DFT results

compound  symmetry  case  method  remark  ω_max(Γ) [cm-1]  experiment
In4AsN3  P-43m  ε_[111] = +1.5%, uniaxial  PBE  without LO-TO splitting  447  -
MoMnBa2Se6  I4/m  -  PET-OMat-S (machine-learned potential)  not the ground state; without LO-TO splitting  211  -
GaPdLi2  F-43m  -  SevenNet-l3i5 (machine-learned potential)  without LO-TO splitting  378  -
InAg  C2/m  +1.5% equibiaxial strain in (001)  r2SCAN  without LO-TO splitting  156  -
Nb3SnPb2O9  P-3m1  -  PBEsol  without LO-TO splitting  670  -
Sc2YN3  Immm  -  PET-OMat-S (machine-learned potential)  without LO-TO splitting  531  -
AlCuCo2  P3m1  -  PET-OMat-S (machine-learned potential)  without LO-TO splitting  322  -
GaInScN3  P3m1  -  PBEsol  without LO-TO splitting  617  -
CdHgSSe  P3m1  -  PBEsol  without LO-TO splitting  256  -
HfSi4C5  R3m  -  PET-MAD-S 1.6 (machine-learned potential)  without LO-TO splitting  896  -
ordered In0.5Al0.5P  R3m  under 8 GPa  PBEsol  without LO-TO splitting  466  -
NiCoFe  Pmm2  -  EAM (force field)  without LO-TO splitting  306  -
Ge2SSe  Pmn21  -  LDA  without LO-TO splitting  284  -
LiSbTe2  R-3m  -  PET-OMAD-S (machine-learned potential)  without LO-TO splitting  240  -
LaAgLi  P-6m2  -  vdW-DF  without LO-TO splitting  350  -
AgRh3B4  Pmm2  -  PET-OMAD-S (machine-learned potential)  doubtful: it relaxed to a cell whose proportions differ from the given one's by over 8%; without LO-TO splitting  599  -
GeSSe  P3m1  -1.6% equibiaxial strain in (0001)  PBE+D3  without LO-TO splitting  352  -
Nb3HfSi4  Pm  -  PET-MAD-S 1.6 (machine-learned potential)  without LO-TO splitting  454  -
Al2ScLuO6  Fm-3m  -  PBE  without LO-TO splitting  898  -
PbSnSi6  R3m  -  PBE  without LO-TO splitting  427  -
Sn2CdSeTe2  P3m1  -  PET-OMat-S (machine-learned potential)  without LO-TO splitting  143  -
titanium monosilicide  Cmmm  +1.5% axial strain along [001] at fixed cross-section  PBE  without LO-TO splitting  337  -
AlGa2BN4  P3m1  -  MACE-MPA-0 (machine-learned potential)  without LO-TO splitting  1028  -
Janus SnSSe  P3m1  -  LDA  without LO-TO splitting  310  -
ordered Mg0.25Zn0.75O  Amm2  -  PBEsol  without LO-TO splitting  580  -
wurtzite zinc selenide  P63mc  -2.4% equibiaxial strain in (10-10)  Stillinger-Weber (force field)  without LO-TO splitting  346  unstrained ZnSe (zinc blende, F-43m): highest zone-centre phonon = 205 cm⁻¹ (powder, 300 K, Raman scattering)
ordered InP0.25As0.5Sb0.25  I-42m  -  PBEsol  without LO-TO splitting  304  -
Cd2CaAs2  P-3m1  -1% equibiaxial strain in (0001)  PBEsol+D3  without LO-TO splitting  202  -
ordered Ge0.8Sn0.2  I-4m2  -  r2SCAN  without LO-TO splitting  277  -
TiHf2O6  Immm  -  MACE-MPA-0 (machine-learned potential)  without LO-TO splitting  655  -
α-nickel(II) sulfide  P63/mmc  +2.4% biaxial (11-20) strain at constant perpendicular cell length  PBEsol  without LO-TO splitting  263  unstrained NiS (R3m): highest zone-centre phonon = 370 cm⁻¹ (Raman)
MoSSe  P-6m2  under 2 GPa  PET-OMAD-S+D3(BJ) (machine-learned potential)  without LO-TO splitting  457  MoSSe (Janus 2H-type monolayer, P3m1): highest zone-centre phonon = 444 cm⁻¹ (monolayer, 10 K, Raman)